{"compound": "Y3PdZn2Al3", "space_group": "P-62m", "method": "SevenNet-l3i5 (machine-learned potential)", "elastic modulus C44 [GPa]": 33.15, "ν_VRH": 0.348, "longitudinal wave velocity of the polycrystalline aggregate [km s⁻¹]": 4.600, "S-wave velocity of the polycrystalline material [km s⁻¹]": 2.219, "ΘD (elastic) [K]": 272.3}
{"compound": "Ta4AlGe", "space_group": "I422", "method": "PET-OMAD-S (machine-learned potential)", "elastic modulus C44 [GPa]": 112.2, "ν_VRH": 0.286, "longitudinal wave velocity of the polycrystalline aggregate [km s⁻¹]": 4.729, "S-wave velocity of the polycrystalline material [km s⁻¹]": 2.587, "ΘD (elastic) [K]": 336.7}
{"compound": "LiTiCoSn", "space_group": "F-43m", "method": "LDA", "elastic modulus C44 [GPa]": 90.98, "ν_VRH": 0.265, "longitudinal wave velocity of the polycrystalline aggregate [km s⁻¹]": 5.927, "S-wave velocity of the polycrystalline material [km s⁻¹]": 3.353, "ΘD (elastic) [K]": 468.9}
{"compound": "BaW2O6", "space_group": "P-31m", "method": "PET-OMAD-S (machine-learned potential)", "elastic modulus C44 [GPa]": 26.73, "ν_VRH": 0.375, "longitudinal wave velocity of the polycrystalline aggregate [km s⁻¹]": 3.900, "S-wave velocity of the polycrystalline material [km s⁻¹]": 1.746, "ΘD (elastic) [K]": 236.9}
{"compound": "Al3BN2P2", "space_group": "P3m1", "method": "SevenNet-l3i5 (machine-learned potential)", "elastic modulus C44 [GPa]": 39.01, "ν_VRH": 0.336, "empirically predicted hardness HV [GPa]": 7.223, "longitudinal wave velocity of the polycrystalline aggregate [km s⁻¹]": 8.133, "S-wave velocity of the polycrystalline material [km s⁻¹]": 4.047, "ΘD (elastic) [K]": 576.3}
{"compound": "IrPtNi2Al4", "space_group": "I4mm", "method": "PET-OMat-S (machine-learned potential)", "elastic modulus C44 [GPa]": 102.1, "ν_VRH": 0.360, "longitudinal wave velocity of the polycrystalline aggregate [km s⁻¹]": 5.109, "S-wave velocity of the polycrystalline material [km s⁻¹]": 2.390, "ΘD (elastic) [K]": 338.1}
{"compound": "SrMg5", "space_group": "P6/mmm", "method": "SevenNet-l3i5 (machine-learned potential)", "elastic modulus C44 [GPa]": 16.04, "ν_VRH": 0.299, "longitudinal wave velocity of the polycrystalline aggregate [km s⁻¹]": 4.789, "S-wave velocity of the polycrystalline material [km s⁻¹]": 2.564, "ΘD (elastic) [K]": 280.9}
{"compound": "CaLaZn", "space_group": "I4mm", "method": "MACE-MPA-0 (machine-learned potential)", "elastic modulus C44 [GPa]": 19.81, "ν_VRH": 0.240, "longitudinal wave velocity of the polycrystalline aggregate [km s⁻¹]": 3.544, "S-wave velocity of the polycrystalline material [km s⁻¹]": 2.072, "ΘD (elastic) [K]": 217.7}
{"compound": "Y4Sc3", "space_group": "I4/mmm", "method": "PET-OMat-S (machine-learned potential)", "elastic modulus C44 [GPa]": 26.74, "ν_VRH": 0.316, "longitudinal wave velocity of the polycrystalline aggregate [km s⁻¹]": 3.945, "S-wave velocity of the polycrystalline material [km s⁻¹]": 2.047, "ΘD (elastic) [K]": 222.1}
{"compound": "InGaBi2", "space_group": "I-42d", "method": "PET-OMAD-S (machine-learned potential)", "elastic modulus C44 [GPa]": 20.68, "ν_VRH": 0.320, "longitudinal wave velocity of the polycrystalline aggregate [km s⁻¹]": 2.804, "S-wave velocity of the polycrystalline material [km s⁻¹]": 1.442, "ΘD (elastic) [K]": 147.5}
{"compound": "Ag4SeO5", "space_group": "I4/m", "method": "PET-OMAD-S (machine-learned potential)", "elastic modulus C44 [GPa]": 65.00, "ν_VRH": 0.337, "longitudinal wave velocity of the polycrystalline aggregate [km s⁻¹]": 4.852, "S-wave velocity of the polycrystalline material [km s⁻¹]": 2.406, "ΘD (elastic) [K]": 347.0}
{"compound": "Cu", "space_group": "Fm-3m", "method": "PBEsol", "elastic modulus C44 [GPa]": 92.31, "ν_VRH": 0.341, "longitudinal wave velocity of the polycrystalline aggregate [km s⁻¹]": 5.126, "S-wave velocity of the polycrystalline material [km s⁻¹]": 2.516, "ΘD (elastic) [K]": 374.5, "experiment": "C44 75 GPa (cubic, single crystal, 298 K), Poisson's ratio 0.343 (rolled), longitudinal speed of sound 4759 m/s (293 K), transverse speed of sound 2.33 km/s (annealed), Debye temperature 345 K (0 K, from elastic constants)"}
{"compound": "V2Mn", "space_group": "P-3m1", "method": "PET-OMat-S (machine-learned potential)", "elastic modulus C44 [GPa]": 93.27, "ν_VRH": 0.353, "longitudinal wave velocity of the polycrystalline aggregate [km s⁻¹]": 6.545, "S-wave velocity of the polycrystalline material [km s⁻¹]": 3.117, "ΘD (elastic) [K]": 452.1}
{"compound": "InAl5AsSb5", "space_group": "P3m1", "method": "MACE-MPA-0 (machine-learned potential)", "elastic modulus C44 [GPa]": 20.24, "ν_VRH": 0.300, "empirically predicted hardness HV [GPa]": 3.516, "longitudinal wave velocity of the polycrystalline aggregate [km s⁻¹]": 4.330, "S-wave velocity of the polycrystalline material [km s⁻¹]": 2.313, "ΘD (elastic) [K]": 248.5}
{"compound": "ordered ZnS0.2Te0.8", "space_group": "I-4", "method": "SevenNet-0 (machine-learned potential)", "elastic modulus C44 [GPa]": 20.49, "ν_VRH": 0.356, "longitudinal wave velocity of the polycrystalline aggregate [km s⁻¹]": 3.532, "S-wave velocity of the polycrystalline material [km s⁻¹]": 1.672, "ΘD (elastic) [K]": 185.6}
{"compound": "HgMg3Se3Te", "space_group": "P3m1", "method": "PET-OMat-S (machine-learned potential)", "elastic modulus C44 [GPa]": 12.64, "ν_VRH": 0.350, "longitudinal wave velocity of the polycrystalline aggregate [km s⁻¹]": 3.607, "S-wave velocity of the polycrystalline material [km s⁻¹]": 1.733, "ΘD (elastic) [K]": 188.0}
{"compound": "NbTi2Si2C5", "space_group": "P3m1", "method": "MACE-MPA-0 (machine-learned potential)", "elastic modulus C44 [GPa]": 46.25, "ν_VRH": 0.334, "longitudinal wave velocity of the polycrystalline aggregate [km s⁻¹]": 7.401, "S-wave velocity of the polycrystalline material [km s⁻¹]": 3.693, "ΘD (elastic) [K]": 534.2}
{"compound": "L12 titanium trialuminide", "method": "PBEsol", "elastic modulus C44 [GPa]": 83.27, "ν_VRH": 0.228, "longitudinal wave velocity of the polycrystalline aggregate [km s⁻¹]": 7.805, "S-wave velocity of the polycrystalline material [km s⁻¹]": 4.636, "ΘD (elastic) [K]": 614.3, "experiment": "TiAl3 (I4/mmm): Poisson's ratio 0.196 (ultrasonic pulse echo), Debye temperature 681 K (single crystal, 295 K, from elastic constants, ultrasonic velocities)"}
{"compound": "PtCo3Al4", "space_group": "P4/mmm", "method": "PET-OMat-S (machine-learned potential)", "elastic modulus C44 [GPa]": 110.0, "ν_VRH": 0.286, "longitudinal wave velocity of the polycrystalline aggregate [km s⁻¹]": 6.061, "S-wave velocity of the polycrystalline material [km s⁻¹]": 3.316, "ΘD (elastic) [K]": 475.8}
{"compound": "Ti5WCo4", "space_group": "P4/mmm", "method": "EAM (force field)", "elastic modulus C44 [GPa]": 90.44, "ν_VRH": 0.352, "longitudinal wave velocity of the polycrystalline aggregate [km s⁻¹]": 5.268, "S-wave velocity of the polycrystalline material [km s⁻¹]": 2.520, "ΘD (elastic) [K]": 343.8}
{"compound": "Be3HgSe4", "space_group": "P-43m", "method": "r2SCAN", "elastic modulus C44 [GPa]": 41.40, "ν_VRH": 0.290, "longitudinal wave velocity of the polycrystalline aggregate [km s⁻¹]": 4.555, "S-wave velocity of the polycrystalline material [km s⁻¹]": 2.477, "ΘD (elastic) [K]": 303.1}
{"compound": "V5Ru4Co", "space_group": "P4/mmm", "method": "PET-OMat-S (machine-learned potential)", "elastic modulus C44 [GPa]": 91.35, "ν_VRH": 0.352, "longitudinal wave velocity of the polycrystalline aggregate [km s⁻¹]": 5.859, "S-wave velocity of the polycrystalline material [km s⁻¹]": 2.796, "ΘD (elastic) [K]": 395.1}
{"compound": "Ag2Zn3Al3", "space_group": "R32", "method": "PET-OMat-S (machine-learned potential)", "elastic modulus C44 [GPa]": 36.19, "ν_VRH": 0.328, "longitudinal wave velocity of the polycrystalline aggregate [km s⁻¹]": 4.338, "S-wave velocity of the polycrystalline material [km s⁻¹]": 2.193, "ΘD (elastic) [K]": 288.1}
{"compound": "V8Ir", "space_group": "I4/mmm", "method": "PET-OMat-S (machine-learned potential)", "elastic modulus C44 [GPa]": 50.23, "ν_VRH": 0.362, "longitudinal wave velocity of the polycrystalline aggregate [km s⁻¹]": 5.798, "S-wave velocity of the polycrystalline material [km s⁻¹]": 2.695, "ΘD (elastic) [K]": 379.8}
{"compound": "Ag3CuAl6", "space_group": "P3m1", "method": "MACE-MPA-0 (machine-learned potential)", "elastic modulus C44 [GPa]": 19.41, "ν_VRH": 0.423, "longitudinal wave velocity of the polycrystalline aggregate [km s⁻¹]": 4.192, "S-wave velocity of the polycrystalline material [km s⁻¹]": 1.535, "ΘD (elastic) [K]": 199.9}
{"compound": "Li3AgY4Se8", "space_group": "P-3m1", "method": "PET-OMAD-S (machine-learned potential)", "elastic modulus C44 [GPa]": 17.62, "ν_VRH": 0.267, "longitudinal wave velocity of the polycrystalline aggregate [km s⁻¹]": 3.913, "S-wave velocity of the polycrystalline material [km s⁻¹]": 2.206, "ΘD (elastic) [K]": 258.3}
{"compound": "TaTi2O6", "space_group": "P-31m", "system": "P-31m ordered phase, 33% dissimilar pairs", "method": "MACE-MPA-0 (machine-learned potential)", "elastic modulus C44 [GPa]": 45.91, "highest Γ-point phonon frequency of the simulation cell [cm-1]": 647.5, "E_rel (reference: P-31m ordering, 67% unlike pairs) [meV/atom]": 53.94, "ν_VRH": 0.303, "longitudinal wave velocity of the polycrystalline aggregate [km s⁻¹]": 5.781, "S-wave velocity of the polycrystalline material [km s⁻¹]": 3.072}
{"compound": "Ca2MgAsN", "space_group": "P4/mmm", "method": "PBEsol", "elastic modulus C44 [GPa]": 64.07, "ν_VRH": 0.175, "longitudinal wave velocity of the polycrystalline aggregate [km s⁻¹]": 6.675, "S-wave velocity of the polycrystalline material [km s⁻¹]": 4.190, "ΘD (elastic) [K]": 516.5}
{"compound": "TiRu2Ga", "space_group": "Fm-3m", "system": "lattice parameters set to TiCo2Ga values", "method": "GAM", "elastic modulus C44 [GPa]": 188.1, "ν_VRH": 0.312, "longitudinal wave velocity of the polycrystalline aggregate [km s⁻¹]": 7.249, "S-wave velocity of the polycrystalline material [km s⁻¹]": 3.787, "ΘD (elastic) [K]": 544.5}
{"compound": "CoCu3Pt4", "space_group": "P4/mmm", "method": "EAM (force field)", "elastic modulus C44 [GPa]": 85.47, "ν_VRH": 0.374, "longitudinal wave velocity of the polycrystalline aggregate [km s⁻¹]": 4.080, "S-wave velocity of the polycrystalline material [km s⁻¹]": 1.830, "ΘD (elastic) [K]": 262.6}
{"compound": "scheelite-type ErAsO4", "method": "MACE-MPA-0 (machine-learned potential)", "elastic modulus C44 [GPa]": 56.80, "ν_VRH": 0.310, "longitudinal wave velocity of the polycrystalline aggregate [km s⁻¹]": 5.662, "S-wave velocity of the polycrystalline material [km s⁻¹]": 2.974, "ΘD (elastic) [K]": 433.9}
{"compound": "Co5CuP", "space_group": "P4/mmm", "method": "SevenNet-l3i5 (machine-learned potential)", "elastic modulus C44 [GPa]": 99.28, "ν_VRH": 0.288, "longitudinal wave velocity of the polycrystalline aggregate [km s⁻¹]": 5.563, "S-wave velocity of the polycrystalline material [km s⁻¹]": 3.035, "ΘD (elastic) [K]": 448.4}